Simulation summary

Zr2InC MAX phase (P63/mmc, No. 194) was studied in r2SCANh, where its average volume per atom equals 18.3 A^3/atom. fcc Cs was studied in rev-vdW-DF2, where its average volume per atom equals 107.5 A^3/atom. Experiment gives Cs (Im-3m) a volume of 111.66 Å³/atom (78 K, diffraction).